Simulation summary

According to DFT-PBEsol, a neutral vacant Pb site (Va<sub>Pb</sub>) (next to 4 Se and 2 Te) in Pb<sub>2</sub>SeTe (P4mm) (32 atoms per supercell) has a theoretical widest gap near the Fermi level of 0.543 eV and a theoretical gap between filled and empty levels of 0.000 eV. Experiment gives undoped PbSe0.5Te0.5 (alloy, Fm-3m) a band gap of 0.3 eV (300 K, optical gap).